MoCo5 (space group Cmmm) / BEEF-vdW / magnetization M 0.86 μB/atom
Li2PtF6 (space group Fm-3m) / r²SCAN / average volume per atom 12.7 Å³ per atom [measured: Li2PtF6 (P21/c): volume 11.02 Å³/atom (diffraction)]
RbKCdTe (space group F-43m) / RS-DDH / calculated min. direct gap 2.093 eV
Ba2MgN6Ge6O6 (space group R-3) / HSE / formation enthalpy -1.08 eV per atom